At the PBE level, GdPd2Ge2 [I4/mmm] shows a largest site-resolved magnetic moment of 6.99 μB, a net magnetization of 0.00 T, a magnitude of the spin polarisation of the Fermi-level density of states of 0.0 % and an energy by which FM order is favored over the best competing order of -5 meV per magnetic atom.
Measurements on Mn2RhSn (I-4m2) find an ordered moment of 3.59 μB (inverse tetragonal Heusler, for Mn, 1.8 K, powder neutron diffraction) and a saturation moment per atom of 0.4925 μB (inverse tetragonal Heusler, 1.8 K, SQUID magnetometry). At the r2SCAN level, tetragonal inverse Heusler Mn2RhSn shows a largest site-resolved magnetic moment of 3.88 μB, a net magnetization of 0.00 T, a magnitude of the spin polarisation of the Fermi-level density of states of 0.0 % and an energy by which FM order is favored over the best competing order of -136 meV per magnetic atom.
At the r2SCAN+U level, NaFe2F6 [C2] shows a largest site-resolved magnetic moment of 4.07 μB, a net magnetization of 0.11 T and an energy by which FM order is favored over the best competing order of -53 meV per magnetic atom.
At the r2SCAN+U level, Cu2Fe3F10 [C2/m] shows a largest site-resolved magnetic moment of 3.51 μB, a net magnetization of 0.00 T and an energy by which FM order is favored over the best competing order of -7.4 meV per magnetic atom.
According to r2SCAN+U, KCoO2 [Pca21] has a largest site-resolved magnetic moment of 2.67 μB, a net magnetization of 0.00 T and an energy by which FM order is favored over the best competing order of -131.4 meV per magnetic atom.
At the r2SCAN level, (H3O)CoCl3 [R3c] shows a largest site-resolved magnetic moment of 2.57 μB, a net magnetization of 0.00 T and an energy by which FM order is favored over the best competing order of -90 meV per magnetic atom.
At the r2SCAN+U+rVV10 level, FePdCl6 [C2] shows a largest site-resolved magnetic moment of 4.02 μB, a net magnetization of 0.00 T and an energy by which FM order is favored over the best competing order of -9 meV per magnetic atom.
At the r2SCAN level, Eu2SiSe4 [P21] (remark: the magnetic order is undecided) shows a largest site-resolved magnetic moment of 6.91 μB, a net magnetization of 0.85 T and an energy by which FM order is favored over the best competing order of 1 meV per magnetic atom.
In experiments on MgMn2O4 (phase not stated), the saturation moment per atom is 0.029 μB (4.2 K, approximate). At the r2SCAN+U+rVV10 level, tetragonal spinel magnesium manganese(III) oxide shows a largest site-resolved magnetic moment of 3.32 μB, a net magnetization of 0.00 T and an energy by which FM order is favored over the best competing order of -48 meV per magnetic atom.
At the r2SCAN+rVV10 level, Ni5V2O8F4 [C2/m] shows a largest site-resolved magnetic moment of 1.67 μB, a net magnetization of 0.00 T and an energy by which FM order is favored over the best competing order of -11 meV per magnetic atom.
At the r2SCAN+U+rVV10 level, Na2MoCl4 [P4/mmm] shows a largest site-resolved magnetic moment of 2.57 μB and a net magnetization of 0.00 T.
In the lab, ZnNiMnO4 (spinel, Fd-3m) shows a saturation moment per atom of 0.124 μB (4.2 K). At the r2SCAN level, ZnNiMnO4 [Imma] shows a largest site-resolved magnetic moment of 2.49 μB, a net magnetization of 0.17 T and an energy by which FM order is favored over the best competing order of -55 meV per magnetic atom.
According to PBE+U, Be4CrO5 [P42/mmc] has a largest site-resolved magnetic moment of 2.83 μB, a net magnetization of 0.00 T and an energy by which FM order is favored over the best competing order of -457 meV per magnetic atom.
According to r2SCAN+U+rVV10, MoCl5 (molybdenum(V) chloride) [Pnna] has a largest site-resolved magnetic moment of 0.78 μB, a net magnetization of 0.00 T and an energy by which FM order is favored over the best competing order of -2 meV per magnetic atom.
At the r2SCAN level, LiMnCoAs [F-43m] shows a largest site-resolved magnetic moment of 3.59 μB, a net magnetization of 0.97 T, a magnitude of the spin polarisation of the Fermi-level density of states of 100 % and an energy by which FM order is favored over the best competing order of 137 meV per magnetic atom.
According to r2SCAN+rVV10, CuTiBr6 [P-1] (remark: the magnetic order is undecided) has a largest site-resolved magnetic moment of 0.49 μB, a net magnetization of 0.05 T and an energy by which FM order is favored over the best competing order of 0.0 meV per magnetic atom.
According to r2SCAN, FeIr [Pm-3m] has a largest site-resolved magnetic moment of 3.35 μB, a net magnetization of 0.00 T, a magnitude of the spin polarisation of the Fermi-level density of states of 0.0 % and an energy by which FM order is favored over the best competing order of -138 meV per magnetic atom.
According to r2SCAN, V2ReO6 [C2/m] has a largest site-resolved magnetic moment of 1.29 μB, a net magnetization of 0.63 T, a magnitude of the spin polarisation of the Fermi-level density of states of 100 % and an energy by which FM order is favored over the best competing order of 47 meV per magnetic atom.
According to r2SCAN, double perovskite Ba2GdRuO6 has a largest site-resolved magnetic moment of 6.82 μB and a net magnetization of 0.00 T.
According to r2SCAN, CoZn [Fd-3m] has a largest site-resolved magnetic moment of 1.82 μB, a net magnetization of 0.00 T, a magnitude of the spin polarisation of the Fermi-level density of states of 0.0 % and an energy by which FM order is favored over the best competing order of -20.3 meV per magnetic atom.
At the r2SCAN level, Li2Mn4CdP4 [P222] shows a largest site-resolved magnetic moment of 3.92 μB and a net magnetization of 0.00 T.
According to r2SCAN+rVV10, Mn4SnTe2 [I4/mmm] has a largest site-resolved magnetic moment of 4.20 μB, a net magnetization of 0.00 T and an energy by which FM order is favored over the best competing order of -287.8 meV per magnetic atom.
At the PBE level, GdTaN2 [P63/mmc] shows a largest site-resolved magnetic moment of 6.76 μB, a net magnetization of 0.00 T, a magnitude of the spin polarisation of the Fermi-level density of states of 0.0 % and an energy by which FM order is favored over the best competing order of -3 meV per magnetic atom.
According to r2SCAN+rVV10, FeAl2Cl8 [C2/m] has a largest site-resolved magnetic moment of 3.55 μB, a net magnetization of 0.00 T and an energy by which FM order is favored over the best competing order of -0.9 meV per magnetic atom.